- monoclinic Nb3SnO8 (niobium tin oxide) (space group P2): GGA-PBEsol volume 13 Å³/atom
- RuAlO3 (space group R-3): GGA-PBEsol volume 10 Å³/atom
- monoclinic Mg4HgPbSe4Te2 (space group Cm), under biaxial strain of +1.5% in the (010) plane: CHGNet 0.3.0 (machine-learned potential) volume 31 Å³/atom
- orthorhombic TiPdGe (titanium palladium germanide) (space group Pnma), under biaxial strain of -1% in the (100) plane: DFT-LDA volume 15 Å³/atom; vs experiment: unstrained TiPdGe (P-62m): volume 15.52 Å³/atom (293 K, diffraction)
- Cd7STe6 (space group R3m): GGA-PBEsol volume 33 Å³/atom
- Ba2SrHf3O9 (space group P4/mmm), at 6 GPa: GGA-PBEsol volume 14 Å³/atom
- triclinic C12H12N2S2 (space group P-1), P = 3 GPa: HSE06+D3 volume 9 Å³/atom
- monoclinic Zn3Sb2 (trizinc diantimonide) (space group C2/m): DFT-LDA volume 23 Å³/atom
- cubic CaV2O4 (calcium vanadium oxide) (space group Fd-3m): SCAN volume 12 Å³/atom; vs experiment: CaV2O4 (Pnma): volume 10.54 Å³/atom (diffraction)
- orthorhombic BaScAuTe3 (barium scandium gold telluride) (space group Cmcm), under biaxial strain of -2.4% in the (001) plane: r²SCAN volume 30 Å³/atom
- La4Cd4SiGe3 (space group C2): HSE12 volume 26 Å³/atom
- orthorhombic ordered Ga0.8Al0.2As0.2P0.8 (space group Imm2): GGA-PBEsol volume 21 Å³/atom
- tetragonal molybdenum monoboride, +3% uniaxial deformation along [001]: HSE volume 10 Å³/atom; vs experiment: unstrained MoB (I41/amd): volume 10.23 Å³/atom (diffraction)
- orthorhombic intermetallic Co2NiCuAl4 (space group Amm2): PET-OMat-S (machine-learned potential) volume 12 Å³/atom
- monoclinic NbWGe2Si2 (space group C2/m): DFT-LDA volume 14 Å³/atom
- zircon lutetium orthovanadate: PET-MAD-S 1.6+D3(BJ) (machine-learned potential) volume 13 Å³/atom; vs experiment: volume 12.80 Å³/atom (298 K, diffraction)